## Fe11Si5 in Pm-3m
DFT (r2SCAN) results
bulk modulus B_0: 230 GPa

## La2Ni2O5 in C2/c
r2SCAN+U results
V/N: 12.7 Å³ per atom

## CdAs2 in I4122
DFT (r2SCAN) results
ρ: 5.71 g/cm^3
crystal binding energy relative to isolated atoms: 2.42 eV atom⁻¹
experiment: density 5.64 g/cm³ (tetragonal)

## monazite-type LaAsO4 in P21/c
hybrid DFT (HSE06) results
calculated smallest direct band-gap energy E_g,dir: 6.51 eV
calculated band gap in the presence of spin-orbit coupling: 6.41 eV
ρ: 5.53 g/cm^3
formation energy with respect to competing phases: -168 meV per atom

## MnFeCo2(100) slab in P4/mmm
DFT (r2SCAN) results
surface energy: 2.61 J/m^2

## Zn2PI in I-42d
DFT (r2SCAN) results
V/N: 25.7 Å³ per atom

## Ge3Te4 in R-3m
r2SCAN+rVV10 results
ρ: 6.35 g/cm^3
formation energy with respect to competing phases: 30 meV per atom
total DOS at the Fermi energy: 0.59 per eV per atom

## Na3PdIn3O8 in C2/m
the RPA on the volume (on PBEsol's orbitals) results
volume in the random-phase approximation: 12.86 Å³ per atom

## GaTi4N3 in P6_3/mmc
DFT (r2SCAN) results
E_f: -1.65 eV atom⁻¹

## Nb3Zn3N in Fd-3m
r2SCAN+DMFT at 600 K with a fixed double counting, paramagnetic results
DMFT bandgap E_g in the PM phase: 0.0 eV
m*/m_DFT from DMFT: 1.08
Sommerfeld coefficient γ per formula unit from DMFT: 13.2 mJ/(mol K²)
maximum root-mean-square z component of the instantaneous local moment in DMFT: 1.70 Bohr magnetons
largest long-time local moment (z component, paramagnetic DMFT): 0.11 Bohr magnetons

## ZnIn2SnSb4 in I-42m
r2SCAN+rVV10 results
net magnetic moment μ: 0.00 Bohr magnetons per atom

## Lu2FeAl3 in R-3m
DFT (r2SCAN) results
V/N: 18.3 Å³ per atom

## CdGa2GeN4 in I-42m
DFT (r2SCAN) results
ρ: 6.48 g/cm^3
formation energy with respect to competing phases: 47 meV per atom
crystal binding energy relative to isolated atoms: 4.06 eV atom⁻¹

## InGeSe3 in P-31m
derived from G0W0 from HSE06 results
E_g(G0W0) − E_g(HSE06): 0.33 eV

## Pt3Te2 in R32, (10-11) surface
r2SCAN+rVV10 results
vacuum work function: 4.58 eV

## ErRuGa3 in Pm-3m
DFT (r2SCAN) results
remark: 4f moments left out
net magnetic moment μ: 0.00 Bohr magnetons per atom

## copper zinc silicon sulfide (Cu2ZnSiS4) in Pmn2_1
hybrid DFT (HSE06) results
net magnetic moment μ: 0.00 Bohr magnetons per atom

## HfFe6Ga6 in Immm
DFT (r2SCAN) results
maximum local magnetic moment: 2.53 Bohr magnetons
μ_0M: 0.90 T
abs(P(E_F)): 42 %
ferromagnetic stabilization energy relative to the lowest competing magnetic order: 28 meV per magnetic atom

## Ca6Si6O17(OH)2 in P-1
DFT (r2SCAN) results
E_f: -3.07 eV atom⁻¹
experiment: Ca6Si6O17(OH)2 (phase not stated): formation enthalpy -10025 kJ/mol (298 K)

## Ag4CdGe2S7 in Cc
DFT (r2SCAN) results
V/N: 22.7 Å³ per atom
experiment: volume 22.37 Å³/atom (diffraction)

## CoNi(0001) slab in R-3m
DFT (r2SCAN) results
surface energy: 2.21 J/m^2

## NaAlTiO4 in Pmc2_1
hybrid DFT (HSE06) results
calculated VBM–CBM gap: 3.91 eV

## ScPtBi in F-43m
the relaxation of a second structure type (r2SCAN) results
change in DFT band gap on transformation to the ZrBeSi-type structure: 0.00 eV
volume change on transformation to the ZrBeSi-type structure: -6.3 %

## TiMn in Pm-3m
DFT (r2SCAN) results
calculated VBM–CBM gap: 0.00 eV